Computed values

## Na4Li2WNiAs4 (No. 23)
r2SCAN+rVV10 results
cell volume per atom: 19.3 A^3/atom

## CsCuHg5As4Se12 (I-4)
r2SCAN+rVV10 results
cell volume per atom: 28.0 A^3/atom

## Li2Sc2HfC2O2 (No. 166)
DFT (r2SCAN) results
cell volume per atom: 10.8 A^3/atom

## Mg3NiO4 (No. 221)
r2SCAN+U+rVV10 results
cell volume per atom: 9.2 A^3/atom

## rock-salt MgS (No. 225)
hybrid DFT (HSE06) results
cell volume per atom: 17.5 A^3/atom
experiment: volume 17.61 Å³/atom (diffraction)

## Cu64O (No. 38)
DFT (r2SCAN) results
cell volume per atom: 11.5 A^3/atom

## KNaGa2BiSb7 (No. 31)
r2SCAN+rVV10 results
cell volume per atom: 31.6 A^3/atom

## ZrRhSi (P-62m)
DFT (PBEsol) results
cell volume per atom: 15.7 A^3/atom